DFT results

C$_6$H$_6$IP [P2$_1$/m], -0.8% uniaxial deformation along [010] by r2SCAN+D3(BJ) (remark: doubtful) → hole effective mass (harmonic mean over directions) 2.959 mₑ
ordered La$_3$MnIn$_{0.5}$Ga$_{0.5}$S$_7$ [P3], treated as non-magnetic by HSE (remark: doubtful: two programs disagree under PBEsol) → E − E$_{FM}$ (FM-initialized reference) 2928 meV per Mn atom
Ag2InSbSe4 [Fmmm] by r²SCAN → calculated energy gap 0.00 eV
BaTiTe$_3$ (barium titanium telluride) [P3m1] by SevenNet-l3i5 (machine-learned potential) → elastic stiffness coefficient c$_{11}$ 27.49 GPa, elastic stiffness coefficient c$_{12}$ 62.49 GPa, elastic stiffness coefficient c$_{13}$ 32.45 GPa, elastic stiffness coefficient c$_{33}$ 33.73 GPa, elastic stiffness coefficient c$_{44}$ 1.54 GPa
Be-Ta-Ti compound Be$_8$Ta$_3$Ti [Fmmm] by r²SCAN → E$_f$ -0.22 eV atom⁻¹
Li$_2$PbCrO$_4$ (lithium lead chromium oxide) [I$\bar{4}$2m] by r²SCAN → hole effective mass (harmonic mean over directions) 0.422 mₑ, largest atomic spin magnetic moment 1.617 μB
Cr$_2$MnSiSe$_6$ [R3] by HSE (remark: doubtful: it includes the strain energy of another functional's geometry) → E$_f$ -0.67 eV atom⁻¹
BaYb$_2$NiO$_5$ (barium ytterbium nickel oxide) [Immm], +1.5% uniaxial deformation along [001] by HSE (remark: 4f moments left out) → net magnetization 0.22 μB per atom
Co-Pt compound CoPt [P$\bar{3}$m1], under biaxial strain of -0.5% in the (0001) plane by GGA-PBEsol → calculated energy gap 0.00 eV [measured: unstrained CoPt (P4/mmm): band gap 0 eV (metallic, no gap)]
CaSc$_2$O$_4$ (calcium scandium oxide) [Fd$\bar{3}$m] by r2SCAN-L → average electron effective mass 0.92 mₑ
C$_{18}$H$_{10}$Br$_2$N$_2$ [P2$_1$/c] by HISS → calculated energy gap 3.15 eV
BaPdS$_3$ (barium palladium sulfide) [P6$_3$/mmc] by PBE0 → calculated energy gap 1.56 eV
Na$_2$K$_2$PoSe [P4/nmm] by GGA-PBEsol (remark: doubtful) → average high-frequency dielectric constant 4.647, orientationally averaged refractive index in the long-wavelength limit 2.156
TaSi2 [C2/m], -1% uniaxial strain along [001] by OFR2 → electronic DOS in a window of about ±0.2 eV centered on the Fermi energy 0.559 states/eV per atom
antiperovskite SnCa$_3$O [Pm$\bar{3}$m], under biaxial strain of +1.5% in the (110) plane by HSE → volume 23.1 Å3/atom [measured: unstrained SnCa3O (Pm-3m): volume 22.59 Å³/atom (diffraction)]
CuS (copper sulfide) [F$\bar{4}$3m] by HSE → electronic DOS in a window of about ±0.2 eV centered on the Fermi energy 0.663 states/eV per atom, average band velocity magnitude at E$_F$ 6.098 10⁵ m/s
ZrPdGe (zirconium palladium germanide) [Pnma] by DFT-LDA (remark: doubtful: it includes the strain energy of another functional's geometry) → E$_f$ -0.98 eV atom⁻¹
ScHfP (scandium hafnium phosphide) [P4/nmm] by r²SCAN → calculated energy gap 0.00 eV
La4Zn2Mg [R-3m] by GGA-PBEsol → E$_f$ -0.11 eV atom⁻¹
C$_{14}$H$_{18}$Br$_2$At$_2$N$_2$ [P$\bar{1}$], uniaxial [100] strain of +1.5%, laterally clamped by GGA-PBEsol (remark: doubtful) → average electron effective mass 3.42 mₑ
HfSn3S6Se2 [P3m1], +3% biaxial strain in the (10-10) plane by rev-vdW-DF2 → volume 24.9 Å3/atom
post-perovskite PtCaO$_3$ by HSE → calculated energy gap 3.02 eV
ZrRuSi (zirconium ruthenium silicide) [Pnma] by r²SCAN → volume 16.1 Å3/atom [measured: ZrRuSi (P-62m): volume 15.78 Å³/atom (diffraction)]
ordered PbCdS$_{1.5}$Se$_{0.5}$ [R3m] by GGA-PBEsol → density 7.280 g cm⁻³, nearest-neighbor distance averaged over all atoms 2.794 Å, a-axis lattice constant 4.038 Å, c lattice constant 39.46 Å, mean distance between the cadmium site and the 6 closest atoms 2.757 Å